compound, space group, case, functional, remark, result, expt.
Sn5S6Se4, -, sheet, GGA-PBEsol, -, CBM depth below vacuum 5.23 eV, -
MgO2, "Pa-3, no. 205", "silicon on the magnesium site, 1/8 substitution", RS-DDH, -, calculated largest gap near EF 5.543 eV; calculated electronic gap between occupied and empty levels 5.543 eV, "MgO2 (Pa-3): optical gap 4.41 eV (nanostructure, UV-Vis absorption)"
sodalite-type ZnO, -, -, GGA-PBEsol, -, optical absorption threshold at 10 per micron 2.957 eV; R at 589 nm 11.44 %; refractive index at 589 nm 1.961; extinction coefficient at 589 nm 0.301; refractive index at 193 nm 1.891; extinction coefficient at 193 nm 0.414, "ZnO (phase not stated): refractive index 1.99 (powder, pigment, direction-averaged)"
Ti2CSb, R-3m, "(11-20) surface, 4.8 Å film", SevenNet-l3i5 (machine-learned potential), -, γ_surf 1.62 J m-2, -
Cu2BSe3, "Cmc2_1, no. 36", -, BEEF-vdW, doubtful: it includes the strain energy of another functional's geometry, enthalpy of formation -0.10 eV/atom, -
Y3Rh2NiIn3(10-10) surface, "P-62m, no. 189", 6.4-Å-thick slab, HISS, -, workfunction 3.21 eV, -
ordered Mg0.5Zn0.5Se0.75Te0.25(010) surface, "Cm, no. 8", 10.4-Å-thick slab, LDA, -, ionization potential (IP) 5.95 eV, -
YCoAl5, "P4/mmm, no. 123", "cadmium on the aluminum site (12-fold site), 1/20 substitution", WC, "doubtful: the k-mesh, or the interpolation on it, may be too coarse", mean density of states in a window of roughly ±0.4 eV centred on EF 0.302 states/eV per atom, -
Pd2GeO6, -, 2D slab, rMGGAC, -, ionization potential (IP) 8.48 eV, -
FrRb2Br3(10-10) surface, "P-3m1, no. 164", 12.8-Å-thick slab, GGA-PBEsol, -, calculated minimum direct energy gap 2.935 eV, -
Pt3Cu4Al, "R3m, no. 160", "manganese on the copper site (site 4 of 4), 6.25% Mn doping", r²SCAN, -, mean density of states in a window of roughly ±0.4 eV centred on EF 0.515 states/eV per atom; DOS spin polarization near EF 0.51 %; M_tot per cell 4.636 Bohr magnetons; maximum site-projected spin moment 4.075 Bohr magnetons, -
Pd6SnTe2(100) surface, "I4mm, no. 107", 6.0-Å-thick slab, r²SCAN, -, γ_surf 0.96 J m-2, -
NaP2SbS6, "P2_1, no. 4", "arsenic on the sulfur site (site 5 of 6), 1/24 substitution", vdW-DF-cx, -, M_tot per cell 1 Bohr magnetons; maximum site-projected spin moment 0.608 Bohr magnetons, -
GeSi5, P63mc, "neutral Si-on-Ge antisite, 48-atom cell", HSE, -, mean radial displacement of the defect's first coordination shell (positive outward) -0.031 Å; largest displacement of a host atom 0.039 Å, -
ordered Ba0.5Sr0.5CuSi, "P-3m1, no. 164", -, HSE, doubtful: it includes the strain energy of another functional's geometry, enthalpy of formation -0.28 eV/atom, -
In5N4P, "Cm, no. 8", -, GGA-PBEsol, -, mean density of states in a window of roughly ±0.4 eV centred on EF 0.083 states/eV per atom, -
CuGaSnSiO6, "R3, no. 146", -, r²SCAN, -, enthalpy of formation -1.89 eV/atom, -
Sb2AsS2, "C2/m, no. 12", "2D slab, number of layers: 1", SCAN+rVV10, -, ionization potential (IP) 4.63 eV, -
FePt2Ni6(100) surface, "C2/m, no. 12", 7.7-Å-thick slab, optPBE-vdW, -, net spin moment 0.86 μB/atom, -
Nb2PdSi2(101) surface, "P4/mbm, no. 127", 12.7-Å-thick slab, HSE, -, mean density of states in a window of roughly ±0.2 eV centred on EF 0.415 states/eV per atom, -
ScIn3S6, "P2_1/m, no. 11", -, r2SCAN+D3(BJ)-ATM, -, enthalpy of formation -1.13 eV/atom, -
SrPtGa3(100) surface, "Cmcm, no. 63", 12.6-Å-thick slab, r²SCAN, -, calculated VBM–CBM gap 0.00 eV, -
Mg6Zn2S3O2SeTe2, "Pmm2, no. 25", -, r²SCAN, -, average Mg nearest-neighbor distance 2.113 Å, -
Chevrel phase CaMo6S8, -, "selenium on the sulfur site (next to 1 Ca and 3 Mo), 1/16 substitution", SCAN+rVV10, doubtful: it includes the strain energy of another functional's geometry, substitution energy E_sub 0.73 eV, -